Calculations on neutral V_As (next to 2 Al, 1 Ga and 1 In) in InGaAlAs₃ in Cm (simulation box of 36 atoms) with PBEsol0 yield a theoretical HOMO-LUMO energy gap ΔEHL of 1.048 eV and a maximum atom-resolved spin moment of 0.164 μB.
With PBE0@PBE, we obtain for the (112̄0) surface plane of MgCdTe₂ in P3m1 (t_film = 9.2 Å) an ionisation energy of 6.5 eV.
Calculations on HfSnSe4 in C2/m with PBE (remark: doubtful) yield a density of states within about 0.4 eV of the Fermi energy of 0.224 states/eV per atom.
Calculations on a 2D sheet of indium monosulfide in P6₃/mmc (layer number N = 1) with PBEsol yield an ionisation energy of 6.4 eV.
Calculations on chalcopyrite AgGaS2 in I-42d with PBEsol yield an a of 5.650 angstrom, a unit-cell parameter c of 10.49 angstrom, a crystal density of 4.795 g/cm^3, an avg. NN distance rNN of 2.341 angstrom and an average distance d_avg from S to the 4 nearest atoms of 2.394 angstrom. Experiment gives AgGaS2 (I-42d) a = 5.74, c = 10.27 Å (experiment) and a density of 4.69 g/cm³ (single crystal, 298 K, X-ray diffraction).
With PBEsol, we obtain for In substituting for Pd in kotulskite (PdTe) in P63/mmc (1 in 16) a density of states within about 0.4 eV of the Fermi energy of 0.510 states/eV per atom.
With PBEsol, we obtain for the (100) surface plane of CaAgNiP₂ in I4̄m2 (t_film = 8.1 Å) a surface energy γ of 1.0 J/m2.
Calculations on CaRh2O4 in Fd-3m with PBE yield a crystal density of 5.752 g/cm^3, an avg. NN distance rNN of 2.100 angstrom, an a of 8.945 angstrom and an average distance d_avg from Ca to the 4 nearest atoms of 2.237 angstrom.
Calculations on zinc-blende GaSb in F-43m with PBEsol yield a bulk modulus B of 51 GPa. When it is measured, the bulk modulus is 56 GPa (polycrystal, 298 K).
With PBE, we obtain for the (101̄0) surface plane of MgCd₂O₃ in P3̄m1 (t_film = 11.2 Å) a vacuum work function of 5.1 eV.
With PBE+D3(BJ), we obtain for AlIn3Ga2Se4S2 in Cm a crystal density of 4.756 g/cm^3, an avg. NN distance rNN of 2.476 angstrom, an a of 19.73 angstrom, a lattice parameter b of 3.822 angstrom, a unit-cell parameter c of 9.289 angstrom and an interaxial angle β in the conventional cell of 117.4 degrees.
With PBEsol, we obtain for the (100) surface plane of PbGeSSe in Pmn2₁ (t_film = 8.1 Å) a surface energy γ of 0.3 J/m2.